MoCu$_{2}$O$_{5}$ (C2/m), neutral O vacancy (1-fold site), 32-atom simulation cell
functional: r2SCAN
mean outward shift of the defect site's first shell of neighbours: -0.034 Å
largest shift of a host atom: 1.499 Å

dihafnium sulfide (11$\bar{2}$0) (P6$_{3}$/mmc), 8.4 Å thick layer
functional: HSE06
calculated band gap: 0.00 eV

Pt2In3, (0001) film, about 11 Å thick, with Sn for the outermost In
functional: PBEsol
density of states within about 0.2 eV of the Fermi level: 0.503 states/eV per atom

PdPtTe$_{4}$, (110) film, film thickness ~12 Å, plane indexed on the ordered lattice, Se replacing the outermost Te atoms
functional: HSEsol
work function: 5.00 eV

SnGe$_{7}$Se$_{7}$Te (Pmm2), neutral Ge vacancy (site 1 of 5), 32-atom simulation cell
functional: r2SCAN
mean outward shift of the defect site's first shell of neighbours: 0.039 Å

NiKCs$_{2}$F$_{6}$ (110) (Fm$\bar{3}$m), 9.4 Å thick layer
functional: WC
net moment: 0.13 μB per atom

Au3InAl (P21/m), (010) surface, 8.5 Å film
functional: LDA
remark: doubtful: it includes the strain energy of another functional's geometry
surface energy: 1.20 J/m²

GaAlMn$_{2}$Ir$_{2}$Fe$_{2}$ (P$\bar{4}$m2)
functional: HSE06
density of states within about 0.4 eV of the Fermi level: 0.327 states/eV per atom
spin polarisation near the Fermi level: -4.54 %
largest spin moment on one atom: 4.209 μB

Hf2InTe4 (P2/m), Nb substituting for Hf (site 1 of 2), 1 in 8
functional: PBEsol
density of states within about 0.4 eV of the Fermi level: 0.396 states/eV per atom

CdPb$_{3}$S$_{4}$ (Imm2)
functional: optB88-vdW
hole mass (harmonic mean over directions): 0.279 m_e

Zn$_{4}$La (100) (Cmcm), 6.2 Å thick layer
functional: r2SCAN
remark: doubtful
density of states within about 0.2 eV of the Fermi level: 0.687 states/eV per atom

MoPd2 (I4/mmm), neutral O interstitial, 27-atom cell
functional: r2SCAN
density of states within about 0.4 eV of the Fermi level: 0.740 states/eV per atom

Al$_{3}$Ni$_{2}$Ta (P4/mmm)
functional: HSEsol
calculated band gap: 0.00 eV

Hf$_{3}$Si$_{2}$ (P4/mbm), Cd-for-Hf substitution (6-fold site), sublattice concentration 1/18
functional: r2SCAN+SOC
remark: doubtful: it includes the strain energy of another functional's geometry
substitution energy: 3.09 eV

TaSiGe (Fmm2)
functional: HSE06
calculated band gap: 0.00 eV
experiment: TaSiGe (phase not stated): band gap = 0 eV (metallic, no gap)

KBaSb (F-43m), (110) surface, 17.3 Å film
functional: HSE06
calculated smallest direct gap: 1.474 eV

AlPt$_{3}$ (Pm$\bar{3}$m), Pb-for-Al substitution, sublattice concentration 1/8
functional: SOGGA
substitution energy: 2.63 eV

CuAuNi$_{2}$ (I$\bar{4}$m2)
functional: MACE-MPA-0 (machine-learned potential)
bulk modulus: 154 GPa

BiRh$_{4}$P$_{3}$S$_{4}$ (R3)
functional: PBE0
median energy of the optical transitions: 4.584 eV

Al$_{5}$Ni$_{3}$Pt$_{2}$ (110) (P4/mmm), 4.2 Å thick layer
functional: PBEsol+DMFT
largest lasting moment of a d shell in the paramagnet: 0.098 μB
largest instantaneous moment of a d shell: 0.959 μB
mass enhancement of the quasiparticles: 1.188

ordered Hf$_{0.5}$Ti$_{0.5}$Zn (P4/mmm)
functional: HSE06
calculated gap between filled and empty levels: 0.000 eV

BaH$_{2}$At (Cm)
functional: HSE06
remark: doubtful: it relaxed to a cell whose proportions differ from the given one's by over 8%
calculated widest gap near the Fermi level: 4.008 eV
calculated gap between filled and empty levels: 4.008 eV

Mg2Ir3Zn3 (Amm2), (010) surface, 17.8 Å film
functional: PBEsol
surface energy: 1.66 J/m²

Mn$_{8}$P$_{2}$Sb$_{5}$As (Cm)
functional: PBEsol
energy of formation: -0.12 eV per atom

Ag4Cu5, (001) film, about 12 Å thick ({531} on the underlying cubic axes)
functional: r2SCAN
work function: 4.06 eV

Mg5Zn4Al4 (I4/m), (101) surface, 3.8 Å film
functional: r2SCAN
mean distance to the nearest neighbour: 2.623 Å
distance between the film's outermost nuclei: 2.761 Å
shortest distance between two atoms: 2.507 Å

diyttrium carbide electride (11$\bar{2}$0), 10.7 Å thick layer
functional: HSE06
remark: doubtful: it includes the strain energy of another functional's geometry
surface energy: 1.37 J/m²

Ag$_{2}$NbHfGe$_{4}$ (Imma)
functional: PBEsol
energy of formation: -0.30 eV per atom

BiLa$_{2}$Te (I4$_{1}$/amd)
functional: PET-MAD-S 1.6 (machine-learned potential)
lowest optical phonon at the zone centre (negative if imaginary): 26.68 cm⁻¹

Rh$_{3}$MnTi$_{4}$ (110) (P4/mmm), 10.5 Å thick layer
functional: PBEsol
surface energy: 2.36 J/m²

Al$_{4}$CuIr$_{2}$ (R$\bar{3}$m), neutral Al vacancy (10-fold site), 49-atom simulation cell
functional: PBEsol
density of states within about 0.4 eV of the Fermi level: 0.255 states/eV per atom

copper germanium sulfide (100) (Imm2), 3.7 Å thick layer
functional: HSE06
calculated smallest direct gap: 1.932 eV
experiment: bulk Cu2GeS3 (Cc): band gap = 1.65 eV (powder, 295 K, quantum-efficiency edge)